{"compound": "Ba3Mn2O7", "space_group": "No. 44", "method": "SevenNet-l3i5 (machine-learned potential)", "remark": "doubtful", "volume [Å³ per atom]": 14.6}
{"compound": "Ba2VO3H", "space_group": "No. 71", "system": "P = 6 GPa", "method": "hybrid DFT (HSE06)", "volume [Å³ per atom]": 14.1}
{"compound": "Ta7Ir", "space_group": "No. 200", "method": "OFR2", "volume [Å³ per atom]": 17.4}
{"compound": "C4H9PO4S", "space_group": "No. 7", "system": "uniaxial strain ε = +2% along [001]", "method": "rVV10", "volume [Å³ per atom]": 10.9}
{"compound": "Fe3Al", "space_group": "No. 225", "system": "biaxial ε∥ = -1%, (111) plane", "method": "EAM (force field)", "volume [Å³ per atom]": 12.4}
{"compound": "Ag6Cu", "space_group": "No. 148", "method": "EAM (force field)", "volume [Å³ per atom]": 16.5}
{"compound": "PbTi2SnO6", "space_group": "No. 38", "system": "uniaxial strain ε = -1% along [100]", "method": "DFT (r2SCAN)", "volume [Å³ per atom]": 13.4}
{"compound": "LiBa2PtO6", "space_group": "No. 139", "method": "PET-OMAD-S (machine-learned potential)", "volume [Å³ per atom]": 13.0}
{"compound": "Hg3ZnTe4", "space_group": "No. 25", "method": "DFT (r2SCAN)", "volume [Å³ per atom]": 33.7}
{"compound": "TiH4", "space_group": "No. 15", "system": "P = 2 GPa", "method": "rev-vdW-DF2", "volume [Å³ per atom]": 6.3}
{"compound": "TiMnAu4Zn2", "space_group": "P4/mmm", "method": "PET-OMat-S (machine-learned potential)", "volume [Å³ per atom]": 16.4}
{"compound": "CoPtCu2Al4", "space_group": "P4mm", "method": "DFT (PBEsol)", "volume [Å³ per atom]": 12.9}
{"compound": "BaSnScNbO6", "space_group": "No. 160", "method": "hybrid DFT (HSE06)", "volume [Å³ per atom]": 13.9}
{"compound": "SrCaBi6", "space_group": "No. 65", "system": "ordered, space group Cmmm", "method": "DFT (PBEsol)", "volume [Å³ per atom]": 30.4}
{"compound": "TaCr2Mo8", "space_group": "No. 12", "method": "DFT (r2SCAN)", "volume [Å³ per atom]": 15.1}
{"compound": "Gd6TaO12", "space_group": "No. 148", "method": "DFT (r2SCAN)", "volume [Å³ per atom]": 14.1}
{"compound": "SiC", "space_group": "P3m1", "system": "+2% uniaxial strain along [1-100]", "lab value": "unstrained SiC (R3m): volume = 10.35 Å³/atom (diffraction)", "method": "DFT (LDA)", "volume [Å³ per atom]": 10.3}
{"compound": "Ru4Zn3Sn", "space_group": "No. 139", "method": "SCAN+rVV10", "volume [Å³ per atom]": 13.9}
{"compound": "PdAg2Zn2", "space_group": "No. 166", "method": "r2SCAN+SOC", "volume [Å³ per atom]": 15.3}
{"compound": "UPb3", "space_group": "P4/mmm", "lab value": "UPb3 (Pm-3m): volume = 27.36 Å³/atom (diffraction)", "method": "MACE-MPA-0 (machine-learned potential)", "volume [Å³ per atom]": 28.1}
{"compound": "Pb3Be3S2Se4", "space_group": "No. 8", "method": "PBEsol+D3(BJ)", "volume [Å³ per atom]": 23.0}
{"compound": "KNbS3", "space_group": "No. 38", "system": "uniaxial strain ε = -3.6% along [001]", "method": "DFT (PBEsol)", "volume [Å³ per atom]": 22.6}
{"compound": "ZrAg6Al", "space_group": "No. 123", "method": "DFT (r2SCAN)", "volume [Å³ per atom]": 17.8}
{"compound": "CH6BF4N3", "space_group": "No. 160", "system": "P = 6 GPa", "lab value": "CH6BF4N3 (R3m) at ambient pressure: volume = 9.73 Å³/atom (diffraction)", "method": "r2SCAN+D3(BJ)", "volume [Å³ per atom]": 7.3}
{"compound": "FeAlSn", "space_group": "No. 107", "method": "LAK", "remark": "doubtful: the run may have ended in a false, metastable or unconverged electronic or spin state", "volume [Å³ per atom]": 16.2}
{"compound": "CuSnBi", "space_group": "R-3m", "system": "at 1.5 GPa", "method": "DFT (LDA)", "volume [Å³ per atom]": 22.8}
{"compound": "Mn3CoFe6Ni6", "space_group": "No. 107", "system": "uniaxial strain ε = +1.5% along [001]", "method": "DFT (r2SCAN)", "volume [Å³ per atom]": 11.8}
{"compound": "Al2SnS", "space_group": "No. 122", "method": "LAK", "volume [Å³ per atom]": 25.8}
{"compound": "CaPdO3", "space_group": "No. 194", "system": "P = 4 GPa", "method": "hybrid DFT (HSE06)", "volume [Å³ per atom]": 12.2}
{"compound": "wurtzite GaP", "space_group": "No. 186", "system": "P = 2 GPa", "lab value": "GaP (F-43m) at ambient pressure: volume = 20.24 Å³/atom (diffraction)", "method": "hybrid DFT (HSE06)", "volume [Å³ per atom]": 19.9}
{"compound": "Ag4SiGeS6", "space_group": "No. 8", "system": "P = 8 GPa", "method": "DFT (r2SCAN)", "volume [Å³ per atom]": 18.9}
{"compound": "Sr2SnI6", "space_group": "No. 166", "method": "r2SCAN+D3(BJ)", "volume [Å³ per atom]": 44.3}